Calculated properties

CsLaCl4 [R-3m], at 4.5 GPa
functional: DFT-PBEsol
calculated band gap: 4.53 eV

thortveitite-type Mg2As2O7, +3% biaxial strain parallel to (010)
functional: DFT (r2SCAN)
remark: without LO-TO splitting
maximum zone-center phonon frequency (no LO-TO splitting): 959 cm⁻¹
experiment: unstrained Mg2As2O7 (C2/m): highest zone-centre phonon 1006 cm⁻¹ (powder, highest infrared absorption maximum)

praseodymium nickel silicide (PrNi2Si2) [No. 139]
functional: DFT-PBE
volume per atom: 15.7 A^3/atom
experiment: volume 15.72 Å³/atom (diffraction)

magnesium zinc oxide (MgZn4O5) [No. 12]
functional: DFT-PBEsol
modulus of rigidity (Hill average): 76.44 GPa
Hill Young's modulus E_H: 200.9 GPa
Poisson's ratio from the Hill-averaged bulk and shear moduli: 0.314
polycrystalline P-wave velocity: 6.689 km s⁻¹
speed of sound (shear waves, polycrystal): 3.482 km s⁻¹

zirconium titanium sulfide (Zr3TiS8) [No. 38], pressurized to 3 GPa
functional: optB88-vdW
volume per atom: 19.7 A^3/atom

magnesium tin nitride (MgSnN2) [No. 156], -1.6% biaxial strain parallel to (11-20)
functional: DFT-PBE
lattice parameter along the a axis: 3.422 Å
c-axis length: 5.506 Å
D_calc: 5.015 g/cc
mean nearest-neighbour (NN) spacing: 2.052 Å
smallest first-neighbour distance of nitrogen: 2.005 Å
longest center-to-vertex distance in the N coordination polyhedron: 2.151 Å

WMo2VTe8 [Pm], -1% biaxial strain in the (001) plane
functional: PBE+D3(BJ)
longest center-to-vertex distance in the Te coordination polyhedron: 2.799 Å
strain along the (001) plane normal: 0.832 %

yttrium scandium aluminum nitride (Y2ScAlN4) [No. 160]
functional: DFT-PBEsol
E_f: -1.66 eV per atom